| crystal | symmetry | system | theory | remark | result | measured |
|---|---|---|---|---|---|---|
| bcc rubidium | - | +1.6% isotropic strain within the (001) plane | DFT (PBEsol) | - | electronic density of states near the Fermi level (within about 0.2 eV) 0.887 states/eV per atom; average Fermi velocity 7.313 10⁵ m/s; Drude ħω_p (rms average over x, y and z) 3.805 eV; in-plane Drude plasma frequency 3.802 eV; ħω_p,c 3.810 eV; directionally averaged resistivity–mean free path product 24.80 10⁻¹⁶ Ω m² | unstrained Rb (Im-3m): plasma energy 3.65 eV (from optical plasma edge, core polarisation neglected) |
| LiAlTe2 | I-42d | - | PET-OMAD-S (machine-learned potential) | - | average volume per atom 29.4 A^3/atom | - |
| tetragonal ordered Al₀.₂₅In₀.₇₅ | No. 139 | - | DFT-LDA | doubtful: the cell and its end members may not have kept one structure | enthalpy of mixing ΔH_mix with respect to pure I4/mmm indium and I4/mmm aluminum 104.9 meV per atom | - |
| cubic rhenium trioxide | - | - | revPBE | - | average volume per atom 13.6 A^3/atom | volume 13.02 Å³/atom (diffraction) |
| AlB2-type zirconium diboride | - | +1% isotropic strain within the (101̄0) plane | optB86b-vdW | - | average volume per atom 10.4 A^3/atom | unstrained ZrB2 (P6/mmm): volume 10.18 Å³/atom (diffraction) |
| tetragonal barium silicide BaSi₄ | No. 139 | lattice fixed to that of BaAl₄ | DFT (PBEsol) | - | calculated band gap 0.00 eV | - |
| Ge2Si | Fm-3m | - | DFT (r2SCAN) | - | E_form 0.56 eV/atom | - |
| cubic lithium sulphide | - | strained +1.5% in shear between [110] and [001] | DFT (PBEsol) | without LO-TO splitting | highest optical phonon frequency at Γ 387 1/cm | unstrained Li2S (Fm-3m): highest zone-centre phonon 373 cm⁻¹ (powder, Raman spectroscopy) |
| SnCdSe2 | R-3m | - | PET-OMAD-S (machine-learned potential) | - | E_form -0.46 eV/atom | - |
| trigonal BaAlGeH | No. 156 | - | SevenNet-0 (machine-learned potential) | - | average volume per atom 22.1 A^3/atom | volume 21.32 Å³/atom (300 K, diffraction) |
| cubic boron nitride | - | -1% strain applied along the [110] axis | non-SCC DFTB (tight binding) | - | average volume per atom 6.3 A^3/atom | unstrained BN (F-43m): volume 5.91 Å³/atom (diffraction) |
| rhombohedral ordered Mg₀.₅Zn₀.₅O | No. 160 | - | DFT (PBEsol) | - | G_VRH 41.97 GPa; modulus of elasticity (Hill average) 113.9 GPa; C11 213.1 GPa; C12 105.0 GPa; C13 84.59 GPa | - |